| Formula | Symmetry | System | measured | Functional | Result |
|---|---|---|---|---|---|
| Lu$_{3}$NbO$_{7}$ | Cmcm | cell parameters taken from La$_{3}$NbO$_{7}$ | unstrained Lu3NbO7 (alloy, Fm-3m): band gap 3.8 eV (absorption edge in optical transmission) | HSE06 hybrid DFT | calculated band gap E$_{g}$ 4.12 eV |
| ScPt$_{2}$Sn | Cmcm | - | - | MACE-MPA-0 (machine-learned potential) | VRH shear modulus G 35.62 GPa; Young's modulus E in the Hill approximation 96.08 GPa; Poisson's ratio (Voigt–Reuss–Hill average) 0.349; aggregate compressional wave velocity V$_{P}$ 3.551 km/s; polycrystalline transverse sound velocity 1.711 km/s; Debye temperature derived from elastic moduli 215.0 K |
| Pt2NiAgCo8 | P2/m | -1% uniaxial strain along [010] | - | HSE06 hybrid DFT | net spin moment 1.52 μB/atom |
| LiAg$_{2}$BiCl$_{6}$ | R3 | - | - | SCAN | conduction-band effective mass 0.90 m_0 |
| LuAlB2O6 | R-3 | - | - | HSE06 hybrid DFT | calculated smallest direct gap 7.872 eV; median optical transition energy E$_{med}$ 14.12 eV |
| Sn$_{8}$TeSe$_{7}$ | Cm | - | - | rev-vdW-DF2 | direction-averaged hole mass m$_{h}$ (harmonic mean) 0.347 m_0 |
| Mg$_{5}$ZnS$_{4}$TeSe | Pm | - | - | r2SCAN meta-GGA | heat of formation -1.39 eV per atom |
| Mn2Fe4CoNi5 | Pmm2 | - | - | PET-OMat-S (machine-learned potential) | volume per atom 11.1 A^3/atom |